DFT results

According to GGA-PBEsol, CdMnTe2 (R3m) (↑↓↑↓ spin stacking of (10-10) planes) has a highest spin moment of any atom of 4.115 μB and an E − E_FM (FM-initialized reference) of -101.9 meV per Mn atom. According to HSE, CuPb2TeO6 (I4/m) ((001) in-plane biaxial strain of +1%) has a highest spin moment of any atom of 0.776 μB. According to HSEsol, VO2 (Fm-3m) has a highest spin moment of any atom of 1.214 μB. According to r²SCAN, Cs3V2O2F7 (C2/c) has a highest spin moment of any atom of 1.060 μB. According to LDA+U, rutile MnF2 ((001) in-plane biaxial strain of +3.6%) (remark: not the ground state) has a highest spin moment of any atom of 4.682 μB, an energy difference ΔE with respect to the unstrained lattice of 12.04 meV per atom and a mean biaxial stress (tension positive) of 4.639 GPa. Experimentally, unstrained MnF2 (rutile, P42/mnm) has an ordered moment of 5 μB (for Mn). At the r²SCAN level, Co3K2Rb2O6 (C2/m) shows a highest spin moment of any atom of 1.570 μB. At the r²SCAN level, BiMnCaBr (Pmm2) (remark: not the ground state) shows a highest spin moment of any atom of 4.483 μB. According to rev-vdW-DF2, CuGe2Pb3O6 (P4mm) has a highest spin moment of any atom of 0.078 μB. At the WC level, 3R-CrAgO2 shows a highest spin moment of any atom of 2.683 μB. According to PBE+U, Rb4CaNi3F12 (R-3m) has a highest spin moment of any atom of 1.830 μB. At the r²SCAN level, barium monoferrite (BaFe2S4) (I4/m) (+0.8% biaxial strain in the (001) plane) shows a highest spin moment of any atom of 3.251 μB, an energy difference ΔE with respect to the unstrained lattice of 0.566 meV per atom, a mean biaxial stress (tension positive) of 0.588 GPa and a harmonic average of the effective mass of holes over crystal directions of 1.763 m_0. At the PBEsol+U level, FeLi2P2S6 (P312) ((0001) in-plane biaxial strain of +0.5%) shows a highest spin moment of any atom of 3.678 μB. At the DFT-LDA level, Mn2TeSe (R-3m) shows a highest spin moment of any atom of 4.348 μB. According to PBE+U, FeInCo4O7 (P63/mmc) has a highest spin moment of any atom of 4.300 μB. At the PBE+U level, Cr2TiBa3O9 (P63/mmc) shows a highest spin moment of any atom of 2.080 μB. At the PBE+U level, CrKOF3 (Pbam) shows a highest spin moment of any atom of 2.170 μB. According to r²SCAN, Rb2Mn3PdO6 (R3m) has a highest spin moment of any atom of 3.500 μB. According to r²SCAN, Cr3LiRb2F12 (R-3m) has a highest spin moment of any atom of 2.860 μB. According to r²SCAN, MnNd2O4 (Fmmm) (constrained to the Nd2CoO4 lattice) (remark: doubtful: the result may have an error that comes from the set-up or the analysis) has a highest spin moment of any atom of 3.116 μB. According to GGA-PBEsol, FeBi2AlO6 (R3) has a highest spin moment of any atom of 3.915 μB. At the PBE+U level, Fe4Y2Ba6O15 (C2) shows a highest spin moment of any atom of 4.170 μB. According to GGA-PBE, Mn2STe (P3m1) has a highest spin moment of any atom of 3.929 μB. According to vdW-DF-C09, rhombohedral CrCl3 (R-3) has a highest spin moment of any atom of 2.824 μB. When it is measured, the ordered moment is 2.86 μB (single crystal, for Cr, 5.5 K, single-crystal neutron diffraction). At the GGA-PBE level, Co5AlSi2 (Pbam) shows a highest spin moment of any atom of 0.600 μB.